First-principles data

- CoRu in Cmcm: r2SCAN meta-GGA (remark: doubtful) average v<sub>F</sub> 2.591 10⁵ m/s
- TbMn<sub>2</sub>OsB<sub>4</sub> in Cmcm: GGA-PBE average volume per atom 10.4 Å3/atom
- SnPtSe<sub>2</sub>S<sub>2</sub>, 2D form, +1.5% biaxial strain in its plane: GGA-PBE wavenumber of the lowest-lying optical phonon at the Brillouin zone centre (negative if imaginary) 86.81 cm⁻¹
- CdTe: GW (G0W0@PBE) calculated direct band gap 1.150 eV [experimental value: band gap 1.45 eV (bulk)]
- Sr<sub>2</sub>RuNbO<sub>6</sub> in P4/mmm, -1.5% biaxial strain in the (001) plane: GGA-PBE strain-induced change in total energy 7.858 meV per atom, average in-plane stress (σ<sub>xx</sub> + σ<sub>yy</sub>)/2 (tensile > 0) -6.402 GPa
- Au<sub>3</sub>PS<sub>4</sub> in Pmn2<sub>1</sub>: GGA-PBEsol conduction-band effective mass 0.44 m0
- luzonite Ga3AlAs4 in P-43m, at 2 GPa: GGA-PBE average volume per atom 23.2 Å3/atom
- BiFeO<sub>3</sub> in R3m, at 12 GPa: PBE+U density of electronic states g(E) within roughly 0.2 eV on either side of the Fermi level 0.056 states/eV per atom, spin polarization P close to the Fermi level 25.11 %
- Ni7AuIn4 in P-6m2, at 8 GPa: GGA-PBE density of electronic states g(E) within roughly 0.4 eV on either side of the Fermi level 0.644 states/eV per atom
- WTe<sub>2</sub>, 2D form: HSE06 hybrid DFT calculated direct band gap 1.528 eV
- Ca<sub>3</sub>In in Fm-3m, +1.5% biaxial strain in the (111) plane, other dimensions held: CHGNet 0.3.0 (machine-learned potential) (remark: without LO-TO splitting) highest-frequency Γ mode without LO–TO splitting 158 cm⁻¹
- hcp Pt in P63/mmc: MACE-MPA-0 (machine-learned potential) average volume per atom 15.9 Å3/atom [experimental value: Pt (Fm-3m): volume 15.08 Å³/atom (diffraction)]
- Ge3Sn in Cm: GGA-PBE calculated E<sub>g</sub> 0.00 eV
- Fe<sub>2</sub>CoPd<sub>5</sub> in P4/mmm: PET-OMat-S (machine-learned potential) average volume per atom 14.1 Å3/atom
- PbSe, 2D form, on the lattice of SnSe: HSE03 E<sub>vac</sub> − E<sub>CBM</sub> 2.89 eV
- cubic KTaO<sub>3</sub>, -3% biaxial strain in the (001) plane: PBE0 calculated E<sub>g</sub> 4.35 eV [experimental value: unstrained KTaO3 (perovskite, cubic, Pm-3m): band gap 3.65 eV (77 K, second of two analyses, Faraday effect)]
- cubic ZrOS: GGA-PBE Voigt–Reuss–Hill shear modulus 52.40 GPa, E<sub>Hill</sub> 138.7 GPa, C<sub>11</sub> 199.2 GPa, C<sub>12</sub> 97.11 GPa, C<sub>44</sub> 53.31 GPa
- CoRu<sub>2</sub>Si<sub>6</sub> in P-3m1: SevenNet-l3i5 (machine-learned potential) (remark: without LO-TO splitting) highest-frequency Γ mode without LO–TO splitting 420 cm⁻¹
- vysotskite (PdS) in P4<sub>2</sub>/m: r2SCAN meta-GGA a 6.473 angstrom, c-axis lattice parameter 6.634 angstrom, crystallographic density D<sub>x</sub> 6.618 g/cm3, average nearest-neighbor distance ⟨d<sub>NN</sub>⟩ 2.335 angstrom, shortest S–neighbor distance in the first coordination shell 2.326 angstrom, maximum first-shell bond length around sulfur 2.362 angstrom [experimental value: a = 6.43, c = 6.63 Å (tetragonal), density 6.69 g/cm³ (vysotskite)]
- La<sub>2</sub>GeSiO<sub>7</sub> in Cm: GGA-PBE (remark: doubtful) direction-averaged hole mass m<sub>h</sub> (harmonic mean) 2.742 m0
- Cs2AgInCl6 double perovskite in Fm-3m: GGA-PBEsol wavenumber of the lowest-lying optical phonon at the Brillouin zone centre (negative if imaginary) 35.75 cm⁻¹, birefringence Δn (n<sub>e</sub> − n<sub>o</sub>) 0.000
- Ga2AlPAs2 in C2, +2.25% biaxial strain in the (001) plane: GGA-PBEsol average volume per atom 22.4 Å3/atom
- TiW<sub>2</sub>MoS<sub>8</sub> in P3m1, +3% uniaxial strain along [11-20], other dimensions held: DFT-LDA (remark: doubtful) density of electronic states g(E) within roughly 0.4 eV on either side of the Fermi level 0.143 states/eV per atom
- GeSi<sub>3</sub>O<sub>8</sub> in P-4: GGA-PBEsol (remark: doubtful) direction-averaged hole mass m<sub>h</sub> (harmonic mean) 5.545 m0
- GaZn in P-6m2: GGA-PBEsol (remark: without LO-TO splitting) highest-frequency Γ mode without LO–TO splitting 135 cm⁻¹
- AlP in R-3m, on the lattice of GaP: GFN1-xTB (tight binding) bulk modulus B<sub>0</sub> 46 GPa [experimental value: unstrained AlP (F-43m): bulk modulus 95 GPa]
- hcp Fe in P63/mmc, -1.5% uniaxial strain along [11-20]: EAM (force field) (remark: without LO-TO splitting) highest-frequency Γ mode without LO–TO splitting 221 cm⁻¹
- Li<sub>3</sub>Sb in P4/mmm: MACE-MPA-0 (machine-learned potential) average volume per atom 18.7 Å3/atom [experimental value: Li3Sb (Fm-3m): volume 17.75 Å³/atom (diffraction)]
- SiC in P3m1, +1.2% biaxial strain in the (10-10) plane: HSE06@PBE calculated direct band gap 3.896 eV [experimental value: unstrained SiC (cubic, F-43m): smallest direct gap 6.0 eV (300 K)]
- Cd2MgS3 in I-4m2: GGA-PBEsol crystallographic density D<sub>x</sub> 3.981 g/cm3, average nearest-neighbor distance ⟨d<sub>NN</sub>⟩ 2.486 angstrom, a 4.092 angstrom, c-axis lattice parameter 17.20 angstrom, ⟨d<sub>NN</sub>⟩ (S site, 4-fold coordination) 2.499 angstrom
- Mn<sub>2</sub>Hg<sub>2</sub>S<sub>3</sub>Se in R3m: MACE-MPA-0 (machine-learned potential) (remark: not the ground state) bulk modulus B<sub>0</sub> 43 GPa
- Cd<sub>3</sub>In<sub>2</sub>GeO<sub>8</sub> in Cm, -3% uniaxial strain along [100], other dimensions held: r2SCAN meta-GGA calculated E<sub>g</sub> 0.86 eV